Calculated properties

Within r2SCANh, chalcopyrite BeSiAs2 (I-42d) is found to have a calculated band gap of 1.76 eV.
Al4GdNd3O12 (Pm, no. 6) was studied in HSE (remark: 4f levels left out), where its calculated band gap equals 5.57 eV.
ordered In0.25Al0.75Te (Cm, no. 8) was studied in HSEsol, where its calculated band gap equals 1.51 eV.
Within HSE06+D3, AlNd3S6 (Cmc21, no. 36) (remark: 4f levels left out) is found to have a calculated band gap of 2.91 eV.
Sc2ZnSe4 (Fd-3m, no. 227) was studied in DD-r2SCANH with spin-orbit coupling, where its calculated band gap equals 1.07 eV. Measurements on it find a band gap of 1.33 eV (powder, band-to-band photoluminescence peak).
AlGa2AsSe3 (P1, no. 1) was studied in r²SCAN, where its calculated band gap equals 1.63 eV.
Within HSE, HP-bismuth trioxide is found to have a calculated band gap of 2.58 eV. When Bi2O3 (α, monoclinic, P21/c) is measured, the band gap is 2.85 eV.
Within HSE, Sc3TeI7 (P3m1, no. 156) is found to have a calculated band gap of 2.48 eV.